C15 TaV2 (space group Fd-3m) / vdW-DF2 / electronic DOS in a window of about ±0.2 eV centered on the Fermi energy: 1.234 states/eV per atom
ScRuP (space group P-62m) / PBEsol (remark: doubtful) / electronic DOS in a window of about ±0.2 eV centered on the Fermi energy: 0.321 states/eV per atom
LuNi2B2Si (space group I4/mmm) / PBEsol / electronic DOS in a window of about ±0.2 eV centered on the Fermi energy: 0.350 states/eV per atom / directionally averaged bare plasma frequency: 4.781 eV / ħω_p,ab: 4.754 eV / c-axis unscreened plasma energy: 4.835 eV / product of resistivity and electron mean free path, averaged over directions: 12.56 10⁻¹⁶ Ω m² / basal-plane resistivity scaling figure of merit (ρ_0λ): 12.81 10⁻¹⁶ Ω m²
Mo2RhPt (space group P3m1) / r2SCAN / electronic DOS in a window of about ±0.2 eV centered on the Fermi energy: 1.005 states/eV per atom
TiVO4 (space group Imm2) / revTPSS / electronic DOS in a window of about ±0.2 eV centered on the Fermi energy: 0.344 states/eV per atom / spin polarization near the Fermi level: 97.98 % / maximum site-projected spin moment: 0.979 μ_B
FeNi2O3 (space group P-3m1) / PBE (remark: doubtful) / electronic DOS in a window of about ±0.2 eV centered on the Fermi energy: 0.751 states/eV per atom / spin polarization near the Fermi level: -79.93 %
TiMoGe2 (space group P-6m2), +1.6% biaxial strain in the (0001) plane / PBEsol+SOC / electronic DOS in a window of about ±0.2 eV centered on the Fermi energy: 0.669 states/eV per atom / average v_F: 3.442 10⁵ m/s
Ni2GeSi (space group P21/m), -1% biaxial strain in the (001) plane / PBEsol / electronic DOS in a window of about ±0.2 eV centered on the Fermi energy: 0.278 states/eV per atom / average in-plane stress (tensile positive): -2.933 GPa
D03 Fe3Ga, at 5 GPa / r2SCAN / electronic DOS in a window of about ±0.2 eV centered on the Fermi energy: 0.919 states/eV per atom / average v_F: 2.973 10⁵ m/s / spin polarization near the Fermi level: -62.07 % / maximum site-projected spin moment: 2.501 μ_B; vs experiment: Fe3Ga (Fm-3m) at ambient pressure: ordered moment = 2.5 μB (for Fe)
Sn2GeSi (space group C222) / r2SCAN / electronic DOS in a window of about ±0.2 eV centered on the Fermi energy: 0.397 states/eV per atom / average v_F: 11.37 10⁵ m/s
B2 LaMg, +0.5% biaxial strain in the (110) plane / PBEsol / electronic DOS in a window of about ±0.2 eV centered on the Fermi energy: 1.056 states/eV per atom / average v_F: 3.425 10⁵ m/s / elastic strain energy: 0.455 meV/atom / average in-plane stress (tensile positive): 0.400 GPa
PdAu4 (space group C2/m), +1.5% biaxial strain in the (010) plane / PBEsol (remark: doubtful: the k-mesh, or the interpolation on it, may be too coarse) / electronic DOS in a window of about ±0.2 eV centered on the Fermi energy: 0.348 states/eV per atom
TaNbS3Se (space group P3m1) / PBE+D3(BJ) / electronic DOS in a window of about ±0.2 eV centered on the Fermi energy: 0.820 states/eV per atom
Ti4AlC2As (space group P-6m2), +3% uniaxial strain along [1-100] / optB88-vdW / electronic DOS in a window of about ±0.2 eV centered on the Fermi energy: 0.532 states/eV per atom
Mg (space group I4/mmm) / LDA / electronic DOS in a window of about ±0.2 eV centered on the Fermi energy: 0.425 states/eV per atom / elastic stiffness coefficient c11: 32.73 GPa / elastic stiffness coefficient c12: 43.37 GPa / elastic stiffness coefficient c13: 36.90 GPa / elastic stiffness coefficient c33: 52.20 GPa / elastic stiffness coefficient c44: 32.28 GPa
WNb3 (space group P4/mmm), +1.6% biaxial strain in the (100) plane, other dimensions held / revPBE / electronic DOS in a window of about ±0.2 eV centered on the Fermi energy: 1.210 states/eV per atom / elastic strain energy: 12.22 meV/atom / average in-plane stress (tensile positive): 6.192 GPa
AlSn (space group P63/mmc) / PBEsol / electronic DOS in a window of about ±0.2 eV centered on the Fermi energy: 0.456 states/eV per atom / average v_F: 10.77 10⁵ m/s
Ag (space group Fm-3m) / optB88-vdW / electronic DOS in a window of about ±0.2 eV centered on the Fermi energy: 0.268 states/eV per atom / average v_F: 14.32 10⁵ m/s / Hill-averaged shear modulus G_H: 27.36 GPa / Young's modulus (Voigt–Reuss–Hill average): 75.05 GPa / elastic stiffness coefficient c11: 113.0 GPa / elastic stiffness coefficient c12: 89.60 GPa; vs experiment: shear modulus = 30 GPa (bulk), Young's modulus = 76 GPa (fcc, 293 K), C11 = 122.2 GPa (fcc, single crystal, 298 K), C12 = 90.7 GPa (fcc, single crystal, 298 K, adiabatic)
HfNb3Si4 (space group Pmm2) / PW91 / electronic DOS in a window of about ±0.2 eV centered on the Fermi energy: 0.483 states/eV per atom
TiWGe (space group P-62m), +1% biaxial strain in the (11-20) plane, other dimensions held / r2SCAN / electronic DOS in a window of about ±0.2 eV centered on the Fermi energy: 0.772 states/eV per atom / elastic strain energy: 3.681 meV/atom / average in-plane stress (tensile positive): 3.930 GPa
TaHfSi2 (space group P21/m) / vdW-DF-cx / electronic DOS in a window of about ±0.2 eV centered on the Fermi energy: 0.408 states/eV per atom
Cr3Te (space group Fm-3m) / PBE (remark: doubtful) / electronic DOS in a window of about ±0.2 eV centered on the Fermi energy: 0.935 states/eV per atom / average v_F: 2.362 10⁵ m/s / maximum site-projected spin moment: 2.670 μ_B
TiN, +1% uniaxial strain along [110] / r2SCAN / electronic DOS in a window of about ±0.2 eV centered on the Fermi energy: 0.417 states/eV per atom / average v_F: 7.137 10⁵ m/s / elastic strain energy: 1.248 meV/atom / applied uniaxial stress (σ > 0 for tension): 4.564 GPa
NaGa4 (space group I4/mmm), -3.6% biaxial strain in the (001) plane / PBE+D3(BJ) / electronic DOS in a window of about ±0.2 eV centered on the Fermi energy: 0.187 states/eV per atom / elastic strain energy: 18.37 meV/atom / average in-plane stress (tensile positive): -4.315 GPa